Within DFT-LDA, TaNbTe$_{8}$(100) in P422 (slab thickness = 19.4 Å) (remark: doubtful: it includes the strain energy of another functional's geometry) is found to have a surface energy σ of 0.2 J/m2.

Within RPBE, indium-site lead (Pb$_{In}$) in zinc-blende indium bismuthide (substituted fraction x = 1/16) (remark: doubtful: it includes the strain energy of another functional's geometry) is found to have a ΔE$_{sub}$ of 0.4 eV.

A 2D form of Cr$_{2}$I$_{2}$ClBr$_{3}$ was studied in GGA-PBE, where its total magnetic moment per atom equals 0.8 μ_B/atom.

Ni$_{2}$FePt in P4/mmm was studied in MACE-MPA-0 (machine-learned potential), where its volume per atom equals 13 Å³/atom.

Aluminum-site germanium (Ge$_{Al}$) (next to 8 Al, 2 Nb and 2 Ta) in TaNbAl$_{6}$ in C2/m (Ge doping level: 5.56%) was studied in GGA-PBE, where its lattice parameter a equals 9.442 Å, its b lattice parameter equals 3.852 Å, its c equals 7.702 Å, its average distance from the dopant site to its 12 nearest neighbors equals 2.840 Å and its relative variation of the volume per atom equals 0.096 %.

A neutral beryllium monovacancy (V$_{Be}$) (site 4 of 5) in Be$_{5}$O$_{4}$S in R3m (40-site supercell, all Δμ = 0 relative to the elemental phases) was studied in GGA-PBEsol, where its formation energy E$_{f}$ equals 3.0 eV.

Within r²SCAN, In$_{5}$P$_{2}$As$_{3}$(11$\bar{2}$0) in R3m (slab thickness = 4.3 Å) is found to have an ionisation energy of 5.5 eV.

Ti$_{2}$MnCo(110) in P4/mmm (slab thickness = 4.2 Å) was studied in GGA-PBEsol (remark: doubtful), where its WF equals 4.3 eV.

As substituting for Se in TiMoSe2Te2 in P-6m2 (under -0.8% of biaxial strain in the (0001) plane (on the ordered crystal's own axes), 1 in 8) was studied in PET-MAD-S 1.6 (machine-learned potential) (remark: doubtful: it includes the strain energy of another functional's geometry), where its ΔE$_{sub}$ equals 1.0 eV.

Within GGA-PBE, HfZrVTiO$_{8}$ in Cmm2 is found to have a ΔH$_{f}$ of -3.0 eV per atom.

Experiment gives bulk AlP (F-43m) a band gap of 2.5 eV (300 K). 2H-aluminum phosphide(10$\bar{1}$0) (slab thickness = 16.7 Å) was studied in HSE, where its calculated E$_{gap}$ equals 2.5 eV.

W$_{2}$Mo$_{2}$Se$_{7}$Te in P3m1 was studied in B3LYP, where its calculated largest energy gap near the Fermi level equals 1.593 eV and its calculated E$_{LUMO}$ − E$_{HOMO}$ equals 1.593 eV.

A neutral O vacancy (next to 2 Ge) in SiGeO4 in P-4m2 (24-atom cell, from the pure elements) was studied in rev-vdW-DF2, where its formation energy E$_{f}$ equals 3.3 eV.

Sodium-site strontium (Sr$_{Na}$) (9-fold site) in Na$_{6}$S$_{5}$O in P3 (substituted fraction x = 1/18) was studied in MACE-MPA-0+D3(BJ) (machine-learned potential), where its ΔE$_{sub}$ equals -1.9 eV.

Within rev-vdW-DF2, a 2D form of boron nitride in Fmm2 (4L) is found to have an ionisation energy of 5.9 eV.

LiMnAs(100) in P4/nmm (slab thickness = 7.6 Å) was studied in GGA-PBEsol (remark: not the ground state), where its N(E) within ~0.2 eV of E$_{F}$ equals 0.535 states/eV per atom, its electron spin polarization in an energy window around E$_{F}$ equals -12.56 % and its maximum atom-resolved spin moment equals 2.869 Bohr magnetons.

Within GGA-PBE, Co$_{3}$Ni$_{3}$Cd$_{2}$N$_{2}$ in Pmmm is found to have a N(E) within ~0.4 eV of E$_{F}$ of 0.825 states/eV per atom, an electron spin polarization in an energy window around E$_{F}$ of -34.89 % and a maximum atom-resolved spin moment of 1.002 Bohr magnetons.

Cu$_{4}$BrCl$_{3}$ in P$\bar{4}$3m was studied in GFN1-xTB (tight binding), where its volume per atom equals 22 Å³/atom.

Within PBE+D3(BJ), Ga$_{2}$NAs(11$\bar{2}$0) in P3m1 (slab thickness = 5.4 Å) is found to have an ionisation energy of 5.0 eV.

HfZr$_{2}$In$_{3}$C$_{6}$ in Pm was studied in rev-vdW-DF2 (remark: doubtful: it includes the strain energy of another functional's geometry), where its ΔH$_{f}$ equals 0.4 eV per atom.

Sulfur-site selenium (Se$_{S}$) (next to 1 Pt and 2 Sn) in a sheet of SnPt$_{2}$S$_{6}$ (substituted fraction x = 1/18) was studied in r²SCAN (remark: doubtful), where its E$_{vac}$ − E$_{CBM}$ equals 4.7 eV.

Experiment gives WMoS2Se2 (alloy, P63/mmc) an optical gap of 1.74 eV (nanostructure, UV-Vis absorbance). Within GGA-PBE, molybdenum-site indium (In$_{Mo}$) in WMoS$_{2}$Se$_{2}$ in P3m1 (substituted fraction x = 1/4) (remark: doubtful: the moment doesn't fit the electron count, so bands are partly filled on this k-mesh) is found to have a calculated largest energy gap near the Fermi level of 0.310 eV and a calculated E$_{LUMO}$ − E$_{HOMO}$ of 0.000 eV.

Germanium-site aluminum (Al$_{Ge}$) (next to 2 S and 1 Se) in Ge$_{2}$SSe in P2$_{1}$/m (substituted fraction x = 1/16) was studied in DFT-LDA, where its total spin moment m$_{s}$ of the cell equals 1 Bohr magnetons and its maximum atom-resolved spin moment equals 0.447 Bohr magnetons.

Sr$_{2}$RuPbO$_{6}$ in C2/m was studied in GGA-PBE, where its mean Ru–neighbor distance (6 nearest neighbors) equals 2.053 Å and its mean Pb–neighbor distance (6 nearest neighbors) equals 2.233 Å.

The (100) surface of RuNbO4 in Cmmm (13.0 Å film) was studied in GGA-PBEsol, where its N(E) within ~0.2 eV of E$_{F}$ equals 0.710 states/eV per atom.

Indium-site cadmium (Cd$_{In}$) (site 1 of 3) in In$_{3}$GaSe$_{2}$S$_{2}$ in P3m1 (biaxial ε$_{∥}$ = -3% on (0001), doping level 1/12) was studied in PBE+D4 (remark: doubtful), where its total spin moment m$_{s}$ of the cell equals 0.000 Bohr magnetons and its maximum atom-resolved spin moment equals 0.000 Bohr magnetons.

Nitrogen-site sulfur (S$_{N}$) (site 5 of 8) in GeSi$_{5}$N$_{8}$ in Pm (substituted fraction x = 1/16) was studied in GGA-PBEsol, where its ΔE$_{sub}$ equals 4.8 eV.

The (110) surface of L10 PdPt in P4/mmm (13.6 Å film) was studied in r²SCAN, where its average distance from each atom to its closest neighbor equals 2.736 Å, its film thickness t from the outermost nuclear positions equals 11.88 Å and its shortest interatomic distance d$_{min}$ equals 2.693 Å.

Experiment gives GeS (Pnma) an electron affinity of 4.11 eV (photoemission ionisation energy minus band gap). A sheet of orthorhombic GeS in Pnma (2 layers) was studied in rVV10, where its E$_{vac}$ − E$_{CBM}$ equals 3.5 eV.

Within GGA-PBEsol, GeSi$_{7}$(010) in Cmm2 (4.7 Å slab, dangling bonds saturated with H) (remark: doubtful: it includes the strain energy of another functional's geometry) is found to have a γ (relative to bulk and molecular H$_{2}$) of 0.414 J/m2.

ScNbB$_{2}$ in Pmn2$_{1}$ was studied in GGA-PBE, where its lattice parameter a equals 3.163 Å, its b lattice parameter equals 6.478 Å and its c equals 4.775 Å.

CoNiSi4 in R-3m was studied in r²SCAN+rVV10, where its calculated E$_{gap}$ equals 0.0 eV.